CsPbSe3 (P-1, #2) by HSEsol -> CBM effective mass 0.47 m0
ordered ReSe0.5Te1.5 (P-1, #2), isolated sheet, 1 layer by r2SCAN+D3(BJ) -> CBM effective mass 1.56 m0
Na2ScSbSe3S (Pm) by DFT-PBEsol (remark: doubtful) -> CBM effective mass 0.23 m0
Zn2Si2PSb2As (C2, #5) by DFT-HSE06 -> CBM effective mass 0.16 m0
MgP2 (Pna2_1, #33) by DFT-PBEsol -> CBM effective mass 0.49 m0
Hf2FePtSb2 (I-42d, #122) by vdW-DF-cx (remark: doubtful) -> CBM effective mass 1.81 m0
CsLuTe2 (R-3m, #166) by DFT-r2SCAN -> CBM effective mass 0.43 m0
Tl2MnBr4Cl2 (I4/mmm, #139) by DFT (LDA) -> CBM effective mass 0.45 m0
YSc2N3 (Cmcm) by TASK -> CBM effective mass 0.44 m0
Sn3S5Se (P31m) by rVV10 -> CBM effective mass 0.36 m0
HgSe (Pnma), sheet, 2 layers by r2SCAN+D3(BJ) -> CBM effective mass 0.20 m0
Sr2Ca2MgCdP4 (Cm, #8) by DFT-r2SCAN -> CBM effective mass 0.38 m0
Bi2S2Se (Immm, #71) by TM -> CBM effective mass 0.18 m0
Te2Se (R3m) by DFT (LDA) (remark: doubtful: the gap is so narrow that the bands may be inverted) -> CBM effective mass 0.11 m0
Pb2SeO4F2 (C2/c, #15) by DFT (LDA) -> CBM effective mass 0.80 m0
Al2Te5 (Cmc2_1, #36) by r2SCAN+rVV10 -> CBM effective mass 0.35 m0
Pb5SnTe6 (C2/m, #12) by DFT-PBEsol (remark: doubtful) -> CBM effective mass 0.12 m0
Rb2KTa3O9 (P3m1, #156) by DFT-HSE06 -> CBM effective mass 0.52 m0
Hg2Al3GaSe4 (Cm, #8) by DFT-PBEsol (remark: doubtful) -> CBM effective mass 0.26 m0
LiAlS2 (I-42d) by DFT-r2SCAN -> CBM effective mass 0.42 m0
CuInS2 (Pna2_1, #33) by DFT (LDA) (remark: doubtful: the gap is so narrow that the bands may be inverted) -> CBM effective mass 0.06 m0; vs measured: CuInS2 (I-42d): electron mass 0.16 m_e
BeZn3TeS3 (R3m, #160) by DFT-r2SCAN -> CBM effective mass 0.27 m0
Cd6ZnHg3Se2Te8 (Pm) by AK13 -> CBM effective mass 0.12 m0
Y4N2STe2 (C2/m) by MS1 -> CBM effective mass 0.63 m0